DFT results

LiNbO3-type lithium metatantalate; PET-MAD-S 1.6 (machine-learned potential); shear modulus (VRH average): 89.01 GPa; polycrystalline Young's modulus (Hill): 216.4 GPa; elastic stiffness c11: 231.3 GPa; elastic stiffness c12: 49.09 GPa; elastic stiffness c13: 80.65 GPa; elastic stiffness c33: 267.2 GPa; vs experiment: shear modulus 92.02 GPa (trigonal, 298 K, Hill average of measured adiabatic single-crystal elastic constants), Young's modulus 200 GPa (approximate value), C11 233 GPa (single crystal, 298 K, constant field), C12 46.53 GPa (296 K, ultrasonic velocities), C13 83.41 GPa (296 K, ultrasonic velocities), C33 275.7 GPa (296 K, ultrasonic velocities)
Cd₃Zn₂MgO₆ (Cm); SevenNet-0 (machine-learned potential); shear modulus (VRH average): 28.20 GPa; polycrystalline Young's modulus (Hill): 77.76 GPa; highest zone-center phonon frequency of the computed cell: 507.1 cm⁻¹; energy of mixing ΔE_mix (reference states: MgZn₅O₆ and MgCd₅O₆, both in space group Cm): 13.77 meV atom⁻¹; ν_VRH: 0.379; isotropic aggregate VP: 5.074 km/s
PtCo₄Fe₅ (P4/mmm); PET-OMat-S (machine-learned potential); shear modulus (VRH average): 73.60 GPa; polycrystalline Young's modulus (Hill): 194.4 GPa; elastic stiffness c11: 240.4 GPa; elastic stiffness c12: 140.1 GPa; elastic stiffness c13: 158.9 GPa; elastic stiffness c33: 231.5 GPa
ScBS3 (I-4m2); MACE-MPA-0 (machine-learned potential); shear modulus (VRH average): 48.26 GPa; polycrystalline Young's modulus (Hill): 123.2 GPa; elastic stiffness c11: 184.8 GPa; elastic stiffness c12: 81.03 GPa; elastic stiffness c13: 34.98 GPa; elastic stiffness c33: 166.1 GPa
ordered Al₀.₇₅Ga₀.₂₅P₀.₂₅As₀.₅Sb₀.₂₅ (Cm); GFN1-xTB (tight binding); shear modulus (VRH average): 26.62 GPa; polycrystalline Young's modulus (Hill): 69.59 GPa; highest zone-center phonon frequency of the computed cell: 383.4 cm⁻¹; energy of mixing ΔE_mix (reference states: Ga₄PAs₂Sb and Al₄PAs₂Sb, both in space group P-42m): -25.88 meV atom⁻¹; ν_VRH: 0.307; empirical Vickers hardness estimate: 4.019 GPa
AgCs₅SeS₂ (Cm); PET-OMAD-S+D3(BJ) (machine-learned potential); shear modulus (VRH average): 7.03 GPa; polycrystalline Young's modulus (Hill): 18.20 GPa; highest zone-center phonon frequency of the computed cell: 252.5 cm⁻¹; energy of mixing ΔE_mix (reference states: Cs₅AgSe₃ and Cs₅AgS₃, both in space group P31m): -2.625 meV atom⁻¹; ν_VRH: 0.295; isotropic aggregate VP: 2.285 km/s
BaSbBr (Fdd2); PET-OMat-S+D3(BJ) (machine-learned potential); shear modulus (VRH average): 9.65 GPa; polycrystalline Young's modulus (Hill): 25.76 GPa; ν_VRH: 0.335; isotropic aggregate VP: 2.813 km/s; transverse sound velocity vt of the polycrystalline aggregate: 1.401 km/s; ΘD (elastic): 139.0 K
CoCu (P63/mmc); PET-OMat-S (machine-learned potential); shear modulus (VRH average): 67.98 GPa; polycrystalline Young's modulus (Hill): 180.0 GPa; elastic stiffness c11: 288.4 GPa; elastic stiffness c12: 155.7 GPa; elastic stiffness c13: 90.08 GPa; elastic stiffness c33: 290.5 GPa